At the AM05 level, Ge5SSe3Te in R3m shows a calculated band gap of 0.4 eV.
At the HSE06 level, Pb4SSr2Te5 in C2/m (using the Sr2Sn4Te5S cell parameters) shows a lowest optical phonon frequency at Γ (imaginary shown as negative) of 27.49 1/cm.
At the GFN1-xTB (tight binding) level, hexagonal close-packed titanium (strained +5.4% in shear between [0001] and [11-20]) shows a ΔE vs. the undeformed cell of 7.645 meV/atom and a shear stress of 2.459 GPa.
At the PBEsol level, AlAs3In3Sb in Pmm2 (pressure: 1.5 GPa) (remark: without LO-TO splitting) shows a highest phonon wavenumber at q = 0 (without LO–TO splitting) of 341 1/cm.
According to PET-OMat-S (machine-learned potential), AlGaNbTi in Pmmm (under biaxial strain of -1% in the (100) plane) has a ΔE vs. the undeformed cell of 1.462 meV/atom and a ⟨σ∥⟩ (tension positive) of -1.475 GPa.
At the PBEsol level, BN in F-43m (+1% uniaxial strain along [001]) shows a total (electronic + ionic) dielectric constant of 7. When unstrained BN (zincblende, F-43m) is measured, the static permittivity is 7.1.
According to LDA, Ag3NaSe4Zr in P-43m (under biaxial strain of -1% in the (111) plane) has a calculated direct band gap of 1.383 eV.
According to LDA, tetragonal GaMn3 has a net spin moment of 0.3 Bohr magnetons per atom. Measurements on it find a saturation moment per atom of 0.25 μB (tetragonal D0_22, approximate value).
According to HISS, Al3LaPd4 in R-3m (remark: without LO-TO splitting) has a highest phonon wavenumber at q = 0 (without LO–TO splitting) of 335 1/cm.
At the PBEsol level, BaPo (barium polonide) in Fm-3m shows a birefringence Δn (ne − no) of 0.000.
At the PBEsol level, AlHfNi6 in P-6m2 shows a lowest optical phonon frequency at Γ (imaginary shown as negative) of 102.4 1/cm, a phonon-limited basal-plane resistivity at room temperature of 37.34 μΩ cm, an e-ph resistivity at room temperature (I ∥ c) of 17.56 μΩ cm, an EPC constant λ of 0.186 and an electron mean free path λ (300 K) of 9.956 nm.
At the LDA level, GaNb6Rh in Pm-3 shows a N(E) within ~0.2 eV of EF of 1.212 states/eV per atom.
According to HSE06, InSTe in Cmcm (pressure: 1.5 GPa) has a lowest optical phonon frequency at Γ (imaginary shown as negative) of -54.68 1/cm.
According to HSE06, AuZn3 in Pm-3m has a volume of 15 Å3/atom. Measurements on AuZn3 (Pm-3n) find a volume of 15.43 Å³/atom (diffraction).
According to r2SCAN, Cl6GeSbTl in P312 has a ΔEf of -1.0 eV/atom.
According to r²SCAN+rVV10, HfO4Sn2 in P4_2/mbc has a volume of 17 Å3/atom.